Zn2Cd2SeTe3 (space group No. 5), in the Zn2Cd2STe3 lattice by HSE -> theoretical band-gap energy 1.82 eV
ZrCo2Sb2 (space group I4/mmm) by r²SCAN+rVV10 -> ΔEf -0.06 eV per atom
Pb3SSe2 (space group No. 15) by optB88-vdW -> ΔEf -0.70 eV per atom
Ti6AgAl (space group No. 187) by PET-OMat-S (machine-learned potential) -> Voigt–Reuss–Hill shear modulus 47.49 GPa, E_VRH 123.9 GPa, stiffness matrix element C11 165.8 GPa, stiffness matrix element C12 75.70 GPa, stiffness matrix element C13 71.49 GPa, stiffness matrix element C33 180.9 GPa
Re3Si4 (space group I4/mmm) by SG4 -> atomic volume 13.0 Å^3/atom
CaH2CdO2Cl2 (space group No. 156) by r²SCAN -> atomic volume 15.4 Å^3/atom
Sc2AlN3 (space group I4/mmm), at 1.5 GPa by HSE -> lowest q = 0 optical phonon frequency ν_opt (minus sign if imaginary) 83.27 cm⁻¹
ZrSe2 (space group No. 166), in the ZrS2 lattice by optB88-vdW -> DOS within ~0.2 eV of EF 0.123 states/eV per atom
GdSF (space group P4/nmm) by r²SCAN+SOC -> largest single-site spin moment (m_max) 6.702 μ_B, magnitude of the largest atomic orbital magnetic moment 0.006 μ_B
BeGaAlTe4 (space group No. 82) by HISS+SOC -> theoretical band-gap energy 1.69 eV
Tl2HSBr (space group No. 11) by DFT-LDA -> theoretical band-gap energy 1.31 eV
chalcopyrite ZnSiAs2 (space group No. 122), pressurized to 2 GPa by MACE-MPA-0 (machine-learned potential) (remark: without LO-TO splitting) -> ω_max(Γ) 381 cm⁻¹
LiYS2 (space group No. 141), ε_biax = +1.6% in the (001) plane by SevenNet-l3i5 (machine-learned potential) -> atomic volume 21.1 Å^3/atom
Pb7Si3 (space group No. 160) by optB86b-vdW -> atomic volume 34.2 Å^3/atom
B2AsN (space group No. 115) by PBEsol0 -> ΔH_mix relative to BN (F-43m) and BAs (F-43m) 767.4 meV/atom
ordered InP0.75As0.25 (space group No. 156) by PBEsol+D3(BJ) -> atomic volume 25.3 Å^3/atom
CuAl2-type Ta2Ni (space group I4/mcm) by r²SCAN -> DOS within ~0.4 eV of EF 0.839 states/eV per atom, maximum zone-centre vibrational frequency of the computational cell 345.9 cm⁻¹
MnAu2Ga (space group Fm-3m) by DFT-LDA -> ΔEf 0.03 eV per atom
BaAsH (space group P21/m) by GGA-PBEsol -> transverse acoustic velocity vT in polycrystalline form 1.950 km s⁻¹, Debye temperature from elastic constants 220.7 K
ScZrBi (space group No. 139) by HSE -> stiffness matrix element C33 166.8 GPa, stiffness matrix element C44 36.70 GPa, Voigt-Reuss-Hill Poisson ratio ν_VRH 0.304, longitudinal sound velocity vl (polycrystalline) 4.078 km s⁻¹, transverse acoustic velocity vT in polycrystalline form 2.163 km s⁻¹, Debye temperature from elastic constants 249.2 K
AgNi4Sn (space group No. 216) by r²SCAN -> DOS within ~0.4 eV of EF 1.042 states/eV per atom
Al4GaP4As (space group No. 44) by GFN1-xTB (tight binding) -> atomic volume 21.6 Å^3/atom
In2GaAlSbAs3 (space group No. 1) by r²SCAN+SOC (remark: doubtful: it includes the strain energy of another functional's geometry) -> ΔH_mix relative to In2GaAlAs4 (I-4) and In2GaAlSb4 (I-4) 16.70 meV/atom
NiAs-type RhBi by MACE-MPA-0 (machine-learned potential) -> atomic volume 21.4 Å^3/atom [experiment: volume = 20.55 Å³/atom (diffraction)]